Calculated properties

crystal; symmetry; case; theory; remark; calculated smallest direct gap [eV]; lab value
Sr₂MgWO₆ (strontium magnesium tungstate); I4/m; +1.6% uniaxial strain along [001], other dimensions held; r²SCAN; -; 3.344; unstrained Sr2MgWO6 (I4/m): optical gap = 3.6 eV (onset of absorption, approximate)
Hf3TiO8; Amm2; on the lattice of Hf3ZrO8; HSEsol; -; 4.262; -
Al1 Ga1 O6 Y2; Cm; -; PBEsol; -; 3.835; -
Al7 N8 Y1; P4/mmm; at 3 GPa; HSE06@PBE; doubtful: the step to a band edge, which was taken from another method's bands, may not hold here; 1.623; -
2H-tungsten diselenide; P6₃/mmc; -1% biaxial strain in the (0001) plane; GFN1-xTB (tight binding); -; 2.106; WSe2 (P63/mmc): smallest direct gap = 1.69 eV (as the energy of the A exciton, extrapolated to 0 K, by reflectance contrast spectroscopy, on a flake 20 nm thick)
ordered Ge₀.₂₅Si₀.₇₅; P3m1; -; PBEsol; -; 0.616; -
GeTi2O6; C222; -; HSE06; -; 5.381; -
Al1 In1 O6 Zn3; R3m; -; PBE+U; -; 1.843; -
Ca₂SnO₄ (calcium orthostannate); Pbam; -1.5% uniaxial strain along [001]; PBE+D3; -; 2.656; unstrained Ca2SnO4 (Pbam): band gap = 5.05 eV
K1 Li1 Nb2 O6; R32; -; WC; -; 1.863; -
In5AlN6; Cm; +2.25% uniaxial strain along [100]; PBEsol+D3; doubtful: the gap is so narrow that the bands may be crossed or inverted; 0.065; -
ordered In₀.₅Al₀.₅P; Cm; -; GW (G0W0@PBE); -; 2.367; In0.5Al0.5P (alloy, F-43m): smallest direct gap = 2.69 eV (film, 5 K)
Cl3 F3 Sc2; P6̄m2; on the lattice of Lu2F3Cl3; HSE06; -; 3.586; -
PbBi2TiO6; R32; at 6 GPa; HSE06; -; 1.657; -
Hf1 S1 Se1; R3m; -; PBE+D3(BJ); doubtful: the gap is so narrow that the bands may be crossed or inverted; 0.965; -
wurtzite magnesium sulphide; P6₃mc; -; GW (G0W0@PBE); -; 5.107; -
zinc-blende silver(I) chloride; -; +2% uniaxial strain along [110]; GW (G0W0@PBE); -; 2.790; unstrained AgCl (Fm-3m): smallest direct gap = 5.15 eV
C9 Ge5 Si1 Sn3; P31m; +2% biaxial strain in the (0001) plane, other dimensions held; PBEsol+D3(BJ); -; 1.781; -
Al1 In2 N7 Sc4; R3m; -1.5% uniaxial strain along [0001]; PBE; -; 1.818; -
wurtzite MgO; P63mc; +0.8% uniaxial strain along [11-20]; GW (G0W0@PBE); -; 5.582; unstrained MgO (rock-salt, Fm-3m): band gap = 7.8 eV (approximate)
As1 Cd2 I1; P3m1; -; HSE06; -; 0.526; -
CdZnO2; P3m1; -; r²SCAN+D3(BJ); -; 0.391; -
Zn6SeTe5; P3m1; -2% uniaxial strain along [1-100]; vdW-DF-cx; -; 0.880; -
ordered MoS₁.₇₅Se₀.₂₅; Cm; -; HSE06@PBE; -; 1.946; -
N4 Si2 Zr1; Cc; -; PBE; -; 1.951; -
Mg3ZnO4; Pm-3m; -; r²SCAN+rVV10; -; 3.924; -
Ge4 S1 Se2 Te1; Pm; -; r²SCAN+rVV10; -; 0.991; -
Cd4 Pb1 S4 Se1; I4̄m2; +3% biaxial strain in the (100) plane; PBE+D3; -; 1.151; -
cristobalite-like boron phosphate; -; -; AM05; -; 7.573; -
Ag4 O4 Pb1 Sr1; C2; -3% biaxial strain in the (010) plane; r²SCAN; -; 2.241; -
S1 Se6 Te1 W4; Cm; -0.75% biaxial strain in the (100) plane; HSE06@PBE; -; 1.645; -
zinc-blende GaAs; F-43m; -; GW (G0W0@PBE); -; 1.352; band gap = 1.4 eV (300 K)